Computed values

| Compound | Space group | System | Method | Remark | Result | measured |
|---|---|---|---|---|---|---|
| monoclinic SrTiGeO5 | P21/c, monoclinic | +1.2% (001) biaxial strain | DFT (PBEsol) | - | calculated band gap 2.88 eV | - |
| tetragonal TiMo3Co8 | P-4m2, tetragonal | +2% (001) biaxial strain | DFT (PBEsol) | - | calculated band gap 0.00 eV | - |
| cubic BaFeO3 | - | +1% (001) biaxial strain | DFT (PBE) | - | volume 12.6 Å³/atom | unstrained BaFeO3 (R3m): volume 13.08 Å³/atom (293 K, diffraction) |
| Mn2Ni2N | Cmmm | - | DFT (PBEsol) | - | magnetic moment 1.22 μB/atom | - |
| orthorhombic AgLiS | Cmcm, orthorhombic | +1% (010) biaxial strain | DFT-LDA | - | lattice constant a 4.552 Å; lattice constant b 6.361 Å; lattice constant c 7.179 Å; density 4.694 g/cm³; mean distance to the nearest neighbour 2.369 Å; shortest distance from Li to its first shell of neighbours 2.400 Å | - |
| orthorhombic BaCaZr2O6 | Imm2, orthorhombic | - | DFT (PBE) | doubtful: it includes the strain energy of another functional's geometry | energy relative to the Amm2 structure -29.29 meV/atom | - |
| trigonal MgIn2HfO6 | P-3m1, trigonal | - | r2SCAN meta-GGA | doubtful | hole mass (harmonic mean over directions) 1.682 m_e | - |
| trigonal Ga4Al2P3As3 | P3m1, trigonal | +0.5% axial strain in the [11-20] direction | r2SCAN+D3(BJ) | - | hole mass (harmonic mean over directions) 0.274 m_e | - |